Calculated properties

NbFeSb [F-43m] by PBE0 → theoretical bandgap 1.95 eV; vs experimental value: band gap 0.51 eV (at an unstated temperature, from high-temperature transport measurements)
2H-copper gallium oxide [P63/mmc] by HSE06 hybrid DFT → theoretical bandgap 2.46 eV; vs experimental value: CuGaO2 (delafossite): optical gap 3.6 eV (direct absorption edge)
Al3Ni2 [R-3m], +1% biaxial strain in the (11-20) plane by DFT-LDA → theoretical bandgap 0.00 eV
Cs2HgO2 [I4/mmm] by RPBE → theoretical bandgap 2.22 eV
Bi2Sb2Se3Te3 [Pm], -1% biaxial strain in the (001) plane by PBEsol+D3 → theoretical bandgap 0.16 eV
HgCdSeTe [Pmm2], -4.5% biaxial strain in the (010) plane by GGA-PBEsol → theoretical bandgap 0.00 eV
ZrNbRu2Si2 [Pm] by GGA-PBE → theoretical bandgap 0.00 eV
InGaAlP3 [P3m1], -1% biaxial strain in the (0001) plane by GW (G0W0@LDA) → theoretical bandgap 1.87 eV
ZnCr2O4 (zinc chromite) [I41/amd], +2.25% biaxial strain in the (001) plane by HSE06 hybrid DFT → theoretical bandgap 4.26 eV
zinc-blende AlAs [F-43m], -3% uniaxial strain along [111], other dimensions held by GW (G0W0@PBE) → theoretical bandgap 1.86 eV; vs experimental value: unstrained AlAs (cubic, F-43m): band gap 2.16 eV (indirect)
ScInGa2O6 [R3], at 6 GPa by AM05 → theoretical bandgap 3.02 eV
In5Ga3Te8 [C2], +1.5% shear strain between [100] and [010] by HSE06 hybrid DFT → theoretical bandgap 0.65 eV